Simulation summary

compound	symmetry	system	functional	remark	ω_max(Γ) [1/cm]	experiment
Ga2AlSb3	P3m1	+2% biaxial strain in the (10-10) plane	PET-MAD-S 1.6 (machine-learned potential)	without LO-TO splitting	316	-
monoclinic Ru3IrO8	P2/m, no. 10	-	MACE-MPA-0 (machine-learned potential)	without LO-TO splitting	605	-
hexagonal TiHfSi	P63/mmc, no. 194	+2.4% equibiaxial strain in (0001)	DFT (PBE)	without LO-TO splitting	311	-
cubic TaAu7	Im-3m, no. 229	-	revPBE	without LO-TO splitting	130	-
rock-salt GaN	Fm-3m	-	r2SCAN meta-GGA	doubtful; without LO-TO splitting	297	GaN (F-43m): highest zone-centre phonon = 552 cm⁻¹
trigonal EuCd2PSb	P3m1, no. 156	-	MACE-MPA-0 (machine-learned potential)	without LO-TO splitting	194	-
cubic AgWO3	Pm-3m, no. 221	-	DFT (PBE)	without LO-TO splitting	596	-
rhombohedral AlGaO3	R3c, no. 161	(0001)-plane biaxial strain: +3.6%, cell clamped out of plane	DFT-LDA	without LO-TO splitting	649	-
orthorhombic MgGa2GeN4	Pmm2, no. 25	-1% equibiaxial strain in (001)	DFT (PBEsol)	without LO-TO splitting	761	-
trigonal MgSnN2	P3m1, no. 156	-	rev-vdW-DF2	without LO-TO splitting	642	-
orthorhombic PbSi7	Amm2, no. 38	-	GFN1-xTB (tight binding)	without LO-TO splitting	441	-
ZrO2	P42/nmc	-4.5% biaxial strain in the (100) plane	DFT (PBE)	without LO-TO splitting	685	unstrained ZrO2 (tetragonal, P42/nmc): highest zone-centre phonon = 648 cm⁻¹ (powder, Raman spectroscopy)
Cd2SSe	P3m1	+0.5% uniaxial strain along [0001]	DFT-LDA	without LO-TO splitting	273	-
tetragonal CdHgI4	P-4m2, no. 115	-2.25% equibiaxial strain in (001)	PBE+D3(BJ)	without LO-TO splitting	167	-
B2NAs	P-4m2	-	r2SCAN meta-GGA	without LO-TO splitting	861	-
high quartz (SiO2)	-	+1.5% equibiaxial strain in (10-10)	MACE-MPA-0 (machine-learned potential)	without LO-TO splitting	1152	unstrained SiO2 (rutile (stishovite), P42/mnm): highest zone-centre phonon = 967 cm⁻¹ (Raman scattering)
perovskite Ti3AlN	-	P = 1.5 GPa	DFT-LDA	without LO-TO splitting	681	-
tetragonal GeSi3	P-4m2, no. 115	-	PET-OMAD-S (machine-learned potential)	without LO-TO splitting	483	Si0.75Ge0.25 (diamond-type random alloy, Fd-3m): highest zone-centre phonon = 502 cm⁻¹ (film, 300 K, Raman scattering)
rhombohedral Al2AsSb	R3m, no. 160	+0.75% equibiaxial strain in (0001)	PBE+D3	without LO-TO splitting	353	-
tetragonal WCo3PtPd3	P-4m2, no. 115	-	MACE-MPA-0 (machine-learned potential)	without LO-TO splitting	211	-
cubic Sc3TiN4	Pm-3m, no. 221	-	WC	without LO-TO splitting	568	-
rhombohedral Sr2CaGa3Sn3H3	R3, no. 146	keeping the Sr2CaGa3Ge3H3 lattice	r2SCAN meta-GGA	without LO-TO splitting	1343	-
monoclinic VW3S2Se6	Pm, no. 6	-	GFN1-xTB (tight binding)	without LO-TO splitting	419	-
orthorhombic Mg2Zn3O5	Imm2, no. 44	-	rigid-ion Morse (force field)	without LO-TO splitting	660	-